Calculations on zinc-blende boron phosphide in F-43m, no. 216 (-3% biaxial strain parallel to (001)) with r2SCAN yield a volume of 11.1 Å³/atom. As measured, unstrained BP (F-43m) has a volume of 11.77 Å³/atom (diffraction).
Calculations on carbon in Fd-3m, no. 227 with RPBE yield a volume of 5.8 Å³/atom. In experiments on it, the volume is 5.67 Å³/atom (303 K, diffraction).